Calculated properties

crystal, space group, case, observed, method, remark, result
Cu3Au-type Ni3In, -, under uniaxial strain of -1% in the [110] direction, -, DFT (r2SCAN), -, lowest optical phonon at the zone centre (negative if imaginary) 136.6 cm⁻¹
K2LiAgThO4, "Cm, No. 8", -, -, DFT (PBEsol), -, bulk modulus 46 GPa
gurimite (Ba3V2O8), -, pressurized to 4 GPa, Ba3V2O8 (R-3m) at ambient pressure: volume = 15.70 Å³/atom (diffraction), vdW-DF3-opt1, -, volume 15.0 Å³/atom
CsLi2BiBr6, R-3, +1% biaxial strain in the (10-10) plane, -, DFT (r2SCAN), -, volume 37.9 Å³/atom
LaLuCu2O2Te2, "P4mm, No. 99", -, -, MACE-MPA-0 (machine-learned potential), -, bulk modulus 70 GPa
In4AsPBi2, I-4, +0.75% biaxial strain in the (001) plane, -, DFT (r2SCAN), -, lowest optical phonon at the zone centre (negative if imaginary) 35.49 cm⁻¹
ZrNi2Si2, "I4/mmm, No. 139", -2.25% biaxial strain parallel to (110), unstrained ZrNi2Si2 (I4/mmm): volume = 13.61 Å³/atom (diffraction), PET-OMat-S (machine-learned potential), -, volume 13.5 Å³/atom
KAgF2, "P63/mmc, No. 194", -3% biaxial strain parallel to (11-20), -, DFT (r2SCAN), -, static permittivity 7.2
Ca2AuAl7, "P-4m2, No. 115", -, -, DFT (PBEsol), -, phonon-limited resistivity at 300 K 14.6 μΩ cm
ordered Cs0.5K0.5CaSb, "P4mm, No. 99", -, -, DFT (LDA), -, energy of formation -0.86 eV/atom
PdRu7Si4, "I-42m, No. 121", -, -, DFT (r2SCAN), -, density of states within about 0.4 eV of the Fermi level 1.050 states/eV per atom
ordered KMg0.5Cd0.5Bi, "P-4m2, No. 115", -, -, PET-OMAD-S (machine-learned potential), -, elastic constant C44 9.45 GPa; Poisson's ratio (Hill average) 0.252; longitudinal speed of sound in a polycrystal 2.602 km/s; transverse speed of sound in a polycrystal 1.499 km/s; elastic Debye temperature 154.9 K
ordered Mg2Ge0.5Sn0.5, "R-3m, No. 166", -, -, DFT (PBEsol), without LO-TO splitting, top optical phonon 252 cm-1
CBrN, "Pmmn, No. 59", -, -, PET-OMat-S+D3(BJ) (machine-learned potential), -, volume 22.2 Å³/atom
HgPb3S2Te2, "Cm, No. 8", -, -, DFT (r2SCAN), doubtful: the gap is so narrow that the bands may be inverted, hole mass (harmonic mean over directions) 0.710 m_e
Ru2Rh2Co, "Immm, No. 71", -, -, DFT (PBEsol), -, lowest optical phonon at the zone centre (negative if imaginary) 131.6 cm⁻¹
MnCoP4, "P2/m, No. 10", -, -, DFT (r2SCAN), -, net moment 0.16 μB/atom
BaSi2, "P4332, No. 212", -, "a = 6.715 Å (cubic SrSi2 type, metastable phase); BaSi2 (orthorhombic BaSi2 type, Pnma): density = 3.54 g/cm³", hybrid DFT (HSE06), -, lattice constant a 6.717 Å; density 4.242 g/cm³; mean distance to the nearest neighbour 2.756 Å; shortest distance from Si to its first shell of neighbours 2.445 Å; longest distance from Si to its first shell of neighbours 2.445 Å
Sc6Co4NiPd, "I4/mmm, No. 139", -, -, r2SCAN+rVV10, -, volume 15.8 Å³/atom
ordered Cs1.5Rb1.5Au2I, "C2/m, No. 12", -, -, rev-vdW-DF2, -, energy of formation -0.75 eV/atom
Al3B2As5, "I-4m2, No. 119", -, -, r2SCAN+rVV10, -, theoretical smallest direct gap 0.797 eV
ordered Sr2PCl0.5Br0.5, "P2/m, No. 10", -, -, PET-OMAD-S+D3(BJ) (machine-learned potential), -, volume 28.3 Å³/atom
ordered MoGe0.25Sn0.75, "P-43m, No. 215", -, -, hybrid DFT (HSE06), -, net moment 1.02 μB/atom
Sr4MgAg, "P4/mmm, No. 123", -, -, r2SCAN-L, -, theoretical band gap 0.00 eV